DFT results

orthorhombic MgSiP2 (magnesium silicon phosphide) [Pna21, No. 33], (010)-oriented surface, film 4.0 angstroms in thickness by HSE -> calculated band gap 2.39 eV [experiment: bulk MgSiP2 (chalcopyrite, I-42d): band gap 2.03 eV]
rhombohedral WSSe [R3m, No. 160], 2D sheet, 3 layers thick by r2SCAN+rVV10 -> calculated band gap 0.65 eV [experiment: WSSe (R3m): optical gap 1.84 eV (film, 1 layer, photoluminescence band centre)]
orthorhombic Cu2MnSn [Ama2, No. 40], (100)-oriented surface, film 8.5 angstroms in thickness by GGA-PBE (remark: not the ground state) -> net magnetic moment μ 0.88 μ_B/atom
2H-SnS2 [P-3m1], sheet, 4 layers by PET-MAD-S 1.6+D3(BJ) (machine-learned potential) -> cleavage energy 0.30 J/m2
tetragonal La2AuZn [P4/mmm, No. 123], (110)-oriented surface, film 8.0 angstroms in thickness by GGA-PBE -> E_surf 0.79 J/m2
PbSnTe2 [C2/m], (010) surface, 6.9 Å film by MACE-MPA-0 (machine-learned potential) -> E_surf 0.36 J/m2
LaNi2As2 [P4/nmm] by GGA-PBE -> DOS within ~0.2 eV of EF 0.418 states/eV per atom
monoclinic ZrPtS2Se2 [Pm, No. 6] by GLLB-SC (remark: doubtful) -> electron band mass 0.57 mₑ
InBi, (110) film, about 10 Å thick by PW91 -> EA 4.04 eV
rhombohedral ordered AlP0.5As0.5 [R3m, No. 160], (11-20)-oriented surface, film 9.9 angstroms in thickness by PET-OMat-S+D3(BJ) (machine-learned potential) -> E_surf 1.04 J/m2
alpha-aluminum hydride, (11-20)-oriented surface, film 6.6 angstroms in thickness by GGA-PBE (remark: doubtful: it includes the strain energy of another functional's geometry) -> E_surf 0.58 J/m2
monoclinic Hf2Zr4C3N3 [C2/m, No. 12], (100)-oriented surface, film 9.8 angstroms in thickness by GGA-PBE -> average nearest-neighbor distance ⟨dNN⟩ 2.199 Å, film thickness measured between the outermost atomic centers 8.127 Å, shortest interatomic distance 2.129 Å
GaAlAsSb [P3m1] by MACE-MPA-0 (machine-learned potential) -> Voigt–Reuss–Hill shear modulus 26.96 GPa, modulus of elasticity (Hill average) 69.69 GPa, C11 90.55 GPa, C12 39.77 GPa, C13 31.67 GPa, C33 118.1 GPa
β-lithium sulfate [P21/c, No. 14] by PBE+D3 -> calculated band gap 6.31 eV
orthorhombic Al5PAs3Sb [Imm2, No. 44] by PET-MAD-S 1.6+D3(BJ) (machine-learned potential) (remark: without LO-TO splitting) -> highest-frequency Γ mode without LO–TO splitting 426 cm^-1
reidite (ZrSiO4) [I41/a] by GGA-PBEsol -> lattice parameter along the a axis 4.734 Å, unit-cell edge length c 10.46 Å [experiment: a = 4.738, c = 10.506 Å]